Simulation summary

1. millerite (nickel sulphide): DFT (r2SCAN) volume 13.6 A^3/atom [measured: volume 13.96 Å³/atom (diffraction)]
2. trigonal ordered Al0.5Ga0.5N [P3m1], 1 + 1 superlattice: SevenNet-0+D3(BJ) (machine-learned potential) volume 10.9 A^3/atom
3. zinc-blende gallium monoarsenide [F-43m]: PET-OMAD-S (machine-learned potential) volume 22.7 A^3/atom [measured: volume 22.59 Å³/atom (diffraction)]
4. MgVP2 [P63/mmc]: PET-OMat-S (machine-learned potential) volume 16.1 A^3/atom
5. orthorhombic In3PAs2 [Imm2]: PBE+D3 volume 28.2 A^3/atom
6. cubic sodium monoxide [Pn-3m]: MACE-MPA-0+D3(BJ) (machine-learned potential) volume 20.3 A^3/atom [measured: Na2O (Fm-3m): volume 14.25 Å³/atom (diffraction)]
7. tetragonal Mn2Fe2CoNi [P4mm], 2 + 2 superlattice: MEAM (force field) volume 11.7 A^3/atom
8. monoclinic ordered In0.25Ga0.5Al0.25As [Pm]: DFT-PBEsol volume 24.1 A^3/atom
9. cubic elemental lead [Fm-3m]: DFT-PBE volume 32.2 A^3/atom [measured: volume 30.33 Å³/atom (diffraction)]
10. tetragonal molybdic anhydride [P4/nmm]: PET-MAD-S 1.6 (machine-learned potential) volume 14.2 A^3/atom [measured: MoO3 (Pnma): volume 12.69 Å³/atom (diffraction)]
11. trigonal Mn3Fe3SnGe [P3m1], 2 + 2 superlattice: DFT-PBEsol volume 12.3 A^3/atom
12. tetragonal ordered ZnS0.5Te0.5 [P-4m2]: DFT-PBEsol volume 23.3 A^3/atom